Q: What does GGA-PBEsol give for InGa2Al3Sb6 in P3m1 (+2% biaxial strain in the (11-20) plane, other dimensions held) (remark: without LO-TO splitting)?
A: The maximum zone-center phonon frequency (no LO-TO splitting) is 305 cm-1.

Q: What does MACE-MPA-0 (machine-learned potential) give for NaLi2YAs2 in P-3m1 (remark: without LO-TO splitting)?
A: The maximum zone-center phonon frequency (no LO-TO splitting) is 401 cm-1.

Task: estimate the r2SCAN meta-GGA result for Ga4P3As in Amm2 (remark: without LO-TO splitting).
Answer: maximum zone-center phonon frequency (no LO-TO splitting) 363 cm-1

Q: What does MACE-MPA-0 (machine-learned potential) give for Ni2AgSb in Fm-3m (on the lattice of Ni2CuSb) (remark: without LO-TO splitting)?
A: The maximum zone-center phonon frequency (no LO-TO splitting) is 222 cm-1.

Task: estimate the r2SCAN meta-GGA result for Nb2NiAl3 in R-3m (remark: without LO-TO splitting).
Answer: maximum zone-center phonon frequency (no LO-TO splitting) 541 cm-1

Q: What does PET-OMat-S (machine-learned potential) give for tetragonal Sc₄HfTiIn₆ in I4/mmm, tetragonal (remark: without LO-TO splitting)?
A: The maximum zone-center phonon frequency (no LO-TO splitting) is 232 cm-1.

Q: What does vdW-DF2 give for 3R-indium(II) selenide (+2.25% shear strain between [1-100] and [11-20]) (remark: without LO-TO splitting)?
A: The maximum zone-center phonon frequency (no LO-TO splitting) is 195 cm-1.
In the lab, unstrained InSe (gamma (layered), R3m) shows a highest zone-centre phonon of 227 cm⁻¹ (Raman).

Task: estimate the PET-MAD-S 1.6+D3(BJ) (machine-learned potential) result for SrCdNBr in R-3m (remark: without LO-TO splitting).
Answer: maximum zone-center phonon frequency (no LO-TO splitting) 450 cm-1

Q: What does GGA-PBEsol give for tetragonal BaCaMg₂ in P4/mmm, tetragonal (on the lattice of BaSrMg2) (remark: without LO-TO splitting)?
A: The maximum zone-center phonon frequency (no LO-TO splitting) is 163 cm-1.

Q: What does GGA-PBEsol give for TiSnO4 in I41/amd (on the lattice of HfSnO4) (remark: doubtful: two programs disagree under PBEsol; without LO-TO splitting)?
A: The maximum zone-center phonon frequency (no LO-TO splitting) is 810 cm-1.

Q: What does GGA-PBEsol give for trigonal In₂Ga₂NSb₃ in P3m1, trigonal (remark: without LO-TO splitting)?
A: The maximum zone-center phonon frequency (no LO-TO splitting) is 523 cm-1.

Task: estimate the GGA-PBEsol result for trigonal InAl₂AsBi₂ in P3m1, trigonal (on the lattice of InAl2AsSb2) (remark: without LO-TO splitting).
Answer: maximum zone-center phonon frequency (no LO-TO splitting) 319 cm-1

Q: What does PET-OMAD-S (machine-learned potential) give for MgZn4S4Se in R3m (remark: without LO-TO splitting)?
A: The maximum zone-center phonon frequency (no LO-TO splitting) is 391 cm-1.

Task: estimate the PET-OMAD-S+D3(BJ) (machine-learned potential) result for rhombohedral Sr₂GeI₆ in R3̄m, rhombohedral (remark: without LO-TO splitting).
Answer: maximum zone-center phonon frequency (no LO-TO splitting) 177 cm-1

Q: What does PET-OMat-S+D3(BJ) (machine-learned potential) give for rhombohedral ZnIn₂SnO₆ in R3̄, rhombohedral (remark: without LO-TO splitting)?
A: The maximum zone-center phonon frequency (no LO-TO splitting) is 626 cm-1.

Q: What does r2SCAN meta-GGA give for tetragonal BeZn₃Se₄ in I4̄2m, tetragonal (remark: without LO-TO splitting)?
A: The maximum zone-center phonon frequency (no LO-TO splitting) is 467 cm-1.